Simulation summary

formula; symmetry; system; observed; method; remark; result
GeSSb2Te3; R3m, rhombohedral; Bi substitutional on Sb (next to 6 Te), 1 in 8; -; rev-vdW-DF2; doubtful; c lattice constant 39.92 Å
C2N3Rb; Pbcm, orthorhombic; -; a = 8.561, b = 6.617, c = 7.651 Å (diffraction, on the paper's own axes); DFT-PBEsol; doubtful; c lattice constant 7.601 Å
ferroelectric LiNbO3; -; -; a = 5.148, c = 13.863 Å (hexagonal axes); DFT-PBEsol; doubtful; c lattice constant 13.81 Å
MoO12W3; Cm, monoclinic; N substitutional on O (site 6 of 7), 8.33% N; -; DFT (r2SCAN); -; c lattice constant 3.897 Å
Fe3Co2Ni; P4/mmm; under -3% of biaxial strain in the (001) plane; -; DFT-PBE; doubtful; c lattice constant 8.936 Å
stage-1 C6Li; -; under -3% of biaxial strain in the (0001) plane; unstrained C6Li (P6/mmm): a = 4.32, c = 3.7 Å (in situ neutron powder diffraction); DFT-PBEsol; doubtful: the k-mesh, or the interpolation on it, may be too coarse; c lattice constant 3.726 Å
PbSe5Sn4; I4/mmm, tetragonal; Cu substitutional on Sn (site 2 of 2), 25% Cu; -; DFT-PBE; -; "c lattice constant 28.90 Å; ⟨d⟩ from the doped site to its 6 NNs 2.942 Å; atomic volume change ΔΩ/Ω0 -3.058 %"
ZnAl2SnO6; P-3m1; In substituting for Al, 1 in 8; -; DFT-PBEsol; doubtful; c lattice constant 13.43 Å
MoNTi; I41md, tetragonal; Bi substitutional on Mo, 25% Bi; -; DFT-PBEsol; -; "c lattice constant 8.531 Å; ⟨d⟩ from the doped site to its 3 NNs 2.613 Å; atomic volume change ΔΩ/Ω0 11.93 %"
B2CSe; R3m, rhombohedral; -; -; DFT-PBE; doubtful; c lattice constant 19.85 Å
F6KSb; P42/mcm, tetragonal; -; a = 5.16, c = 10.07 Å (single crystal, single-crystal X-ray diffraction); DFT-PBEsol; doubtful; c lattice constant 9.826 Å
HfS2; I-42d, tetragonal; Al substitutional on Hf, 25% Al; -; DFT (r2SCAN); -; "c lattice constant 10.67 Å; ⟨d⟩ from the doped site to its 4 NNs 2.246 Å; atomic volume change ΔΩ/Ω0 -6.939 %"
Se; P3121; P substituting for Se, under -0.8% of biaxial strain in the (0001) plane, 1 in 27; -; DFT-PBE; -; "c lattice constant 5.220 Å; ⟨d⟩ from the doped site to its 2 NNs 2.328 Å; atomic volume change ΔΩ/Ω0 -1.184 %"
CHf5N5Ta; P3m1, trigonal; P substitutional on C, 1 in 4; -; DFT (r2SCAN); doubtful: the cells may differ in a second way, such as a distortion that only some of them made, so their differences needn't come from the stated change; c lattice constant 15.69 Å
NW; P63mc, hexagonal; -; -; DFT (LDA); doubtful; "c lattice constant 6.326 Å; avg. NN distance rNN 1.966 Å; shortest interatomic distance 1.966 Å"
macedonite (O3PbTi); -; N substitutional on O (next to 2 Ti), 1 in 18; -; DFT-PBEsol; doubtful; c lattice constant 4.209 Å